Simulation summary

HISS gives the (11-20) surface of YGaGe in P3m1 (6.2 Å film) a computed VBM–CBM gap of 0.00 eV. HSE06 predicts that Ag2Ca3Zn(100) in Cmmm, orthorhombic (thickness t = 7.7 Å) has a computed VBM–CBM gap of 0.00 eV. LDA predicts that RbSbSr(100) in P4/nmm, tetragonal (thickness t = 11.2 Å) has a computed VBM–CBM gap of 0.75 eV. PBEsol gives La3Ni in Pnma, orthorhombic a computed VBM–CBM gap of 0.00 eV. MS-B86bl predicts that Ag2InMg(110) in Fm-3m, cubic (thickness t = 7.0 Å) has a computed VBM–CBM gap of 0.00 eV. HSE06 gives B2Ga2InN5 in P1, triclinic a computed VBM–CBM gap of 3.26 eV. HSEsol predicts that Ti4Nb2CN5 in C2/m has a computed VBM–CBM gap of 0.00 eV. optB86b-vdW predicts that a sheet of I6SnSr2 in C2/m, monoclinic (2 ML) has a computed VBM–CBM gap of 2.44 eV. HSE06 predicts that Al3AsSb2 in P63mc, hexagonal has a computed VBM–CBM gap of 0.99 eV. PBEsol gives a (001) film of MgNaO2Rb (ca. 9 Å thick, in the ordered crystal's own setting, outermost Rb sites occupied by Tl) a computed VBM–CBM gap of 1.99 eV. HSE06+D3(BJ) predicts that a sheet of AsP3 in Cm, monoclinic (4 ML) has a computed VBM–CBM gap of 0.82 eV. When bulk SnSe (orthorhombic GeS type, Pnma) is measured, the band gap is 0.9 eV. HSE03 predicts that rocksalt tin(II) selenide(110) in Fm-3m, cubic (thickness t = 6.3 Å) has a computed VBM–CBM gap of 0.00 eV. LDA gives CdZr(110) in P4/nmm, tetragonal (thickness t = 8.7 Å) a computed VBM–CBM gap of 0.00 eV. HSE06 predicts that AgAl(001) in Fd-3m, cubic (thickness t = 8.0 Å) has a computed VBM–CBM gap of 0.00 eV. HISS gives ordered Rb0.5K0.5SbS2(100) in C2, monoclinic (thickness t = 11.4 Å) a computed VBM–CBM gap of 2.72 eV. Experiment gives bulk In (phase not stated) a band gap of 0 eV (a metal, no gap). r²SCAN predicts that a (001)-oriented surface of indium (In) in P4132, cubic (thickness t = 8.1 Å) has a computed VBM–CBM gap of 0.00 eV. LDA gives the (100) surface of Sn5Se5S in C2/m (12.2 Å film) a computed VBM–CBM gap of 0.00 eV. optB88-vdW gives C4NbSiTi2 in P3m1, trigonal a computed VBM–CBM gap of 0.00 eV. HSE06 gives the (110) surface of TiVAl2 in P4/mmm (9.6 Å film) a computed VBM–CBM gap of 0.00 eV. r2SCAN-L gives Ga2Mg3Pd3 in Cmcm, orthorhombic a computed VBM–CBM gap of 0.00 eV. HSE12s+SOC gives O4TiW in Pmc21, orthorhombic a computed VBM–CBM gap of 0.00 eV. MS-PBEl predicts that AgAs6AuCa4Cu8 in I-42m, tetragonal has a computed VBM–CBM gap of 0.00 eV. HISS+SOC predicts that AuCl4K5(010) in C2/m, monoclinic (thickness t = 8.9 Å) has a computed VBM–CBM gap of 3.87 eV. HSE06 gives a (001) film of AgMg2Sr (thickness ~13 Å, Cd replacing the outermost Mg atoms) a computed VBM–CBM gap of 0.00 eV. HISS gives CoIr in Pnma, orthorhombic a computed VBM–CBM gap of 0.00 eV. rev-vdW-DF2 predicts that Bi3GaS3SeTe2 in Pm, monoclinic has a computed VBM–CBM gap of 0.65 eV. HSE06 gives AgAl3Cu(110) in I4mm, tetragonal (thickness t = 11.9 Å) a computed VBM–CBM gap of 0.00 eV. PBEsol predicts that Al2AuZr(010) in Cmcm, orthorhombic (thickness t = 15.3 Å) has a computed VBM–CBM gap of 0.00 eV. HSE06 gives the (110) surface of Ga2GeS in I-42d (15.8 Å film) a computed VBM–CBM gap of 1.59 eV. PBEsol predicts that IrLaNi2 in R3m, rhombohedral has a computed VBM–CBM gap of 0.00 eV. HSE06 gives Hf5Mn4Ru in P4/mmm, tetragonal a computed VBM–CBM gap of 0.00 eV. WC predicts that Cd4AtCl7 in P1 has a computed VBM–CBM gap of 2.27 eV.